Computed values

* RhPd₄Ni₄, slab cut parallel to the (100) plane, slab thickness of about 8 Å, indexed in the ordered cell, Ni atoms nearest the surface replaced with Au: DFT (r2SCAN) magnetic moment 0.5 Bohr magnetons per atom
* CoAsS (#198): MACE-MPA-0 (machine-learned potential) atomic volume 15 Å³ per atom; vs measured: CoAsS (Pca21): volume = 14.51 Å³/atom (diffraction)
* ordered In₀.₇₅Al₀.₂₅As (112̄0) surface (#156), 4.2 Å slab: hybrid DFT (HSE06) calculated band gap Eg 2.5 eV
* Zr₂Pt₃Se₁₀ (#12): SG4 directionally averaged hole effective mass (harmonic mean) 1.247 m₀
* Cu5Pt3Ni6 (Cm): EAM (force field) isotropic shear modulus μ (Hill approximation) 60.78 GPa, Young's modulus (Voigt–Reuss–Hill average) 162.7 GPa, frequency of the highest optical mode at Γ in the computed cell 299.2 cm-1, Poisson's ratio (Hill) 0.338, longitudinal acoustic velocity (polycrystalline average) 4.433 km s⁻¹, isotropic aggregate VS 2.193 km s⁻¹
* CaCu₂AlS₄ (#121), Ge_Al defect, 1/4 substitution: r²SCAN+D3(BJ)-ATM DOS near EF (about ±0.4 eV) 0.330 states/eV per atom
* ordered Cd₀.₈Zn₀.₂S₀.₈Te₀.₂ (100) surface (#119), 8.3 Å slab: BEEF-vdW conduction band minimum below the vacuum level 4.4 eV
* Ca₃Ni₇Zn₂ (#12), In_Zn defect, 1/6 substitution: DFT (r2SCAN) DOS near EF (about ±0.4 eV) 0.741 states/eV per atom